r2SCAN gives tetragonal Sr4CdS5 (strontium cadmium sulfide) in I4/mmm a formation energy of -2.10 eV/atom.
r2SCAN predicts that monoclinic Cs2ThI4Br2 in C2/m has a cell volume per atom of 46.8 Å³ per atom.
rVV10 predicts that triclinic AuGaTe2 (gold gallium telluride) in P1 has a min. optical phonon freq. at Γ (imag. as negative) of 24.48 cm-1.
HSE06 gives Cu2GaAlO2Se2 in C2 a formation energy of -1.08 eV/atom.
HSE06 predicts that orthorhombic SiGe2 in Pnnm has a cell volume per atom of 18.1 Å³ per atom.
PET-OMat-S (machine-learned potential) gives rhombohedral intermetallic SrIrZnGa in R3m an elastic constant C44 of 14.97 GPa, a Hill-averaged Poisson ratio of 0.332, a polycrystalline longitudinal elastic wave velocity v_l of 3.475 km s⁻¹, a transverse sound velocity v_t of the polycrystalline aggregate of 1.743 km s⁻¹ and an elastic-constant Debye temperature T_D of 204.5 K.
As measured, GaAl2N3 (alloy, P63mc) has a band gap of 4.87 eV (film, optical transmittance and reflectance). HSE06 predicts that GaAl2N3 in P3m1 (+2% biaxial strain in the (0001) plane, other dimensions held) has a calculated E_g of 4.08 eV.
PBEsol gives tetragonal intermetallic ZrIr2Ni in P4/mmm an elastic-constant Debye temperature T_D of 400.9 K.
MACE-MPA-0 (machine-learned potential) gives orthorhombic VGe3S8 in Immm (remark: not the ground state; doubtful: the cell and its end members may not have kept one structure) a mixing energy relative to VS2 and GeS2 in the P42/mnm structure of -2.822 meV/atom.
MACE-MPA-0 (machine-learned potential) predicts that trigonal ordered W0.25Mo0.75N in P-3m1 has a bulk modulus K of 439 GPa.
rigid-ion Morse (force field) predicts that Li2ZrO3 in Cmmm has a min. optical phonon freq. at Γ (imag. as negative) of 174.2 cm-1.
rSCAN predicts that tetragonal NbVO5 (niobium vanadium oxide) in P4/nmm has a calculated E_g of 2.14 eV.
LDA+SOC gives CsCl-type PdIn (uniaxially strained by +2.25% along [111], zero transverse strain) a min. optical phonon freq. at Γ (imag. as negative) of 127.2 cm-1.
HSE06 predicts that trigonal TiTaAlC (titanium tantalum aluminum carbide) in P-3m1 has a calculated E_g of 0.00 eV.
MACE-MPA-0 (machine-learned potential) predicts that tetragonal intermetallic TiTa in P4/mmm (remark: doubtful: it relaxed to a cell whose proportions differ from the given one's by over 8%) has a formation energy of 0.11 eV/atom.
r2SCAN predicts that rhombohedral CdGaAsTe in R3m has a DOS within ~0.2 eV of E_F of 0.035 states/eV per atom.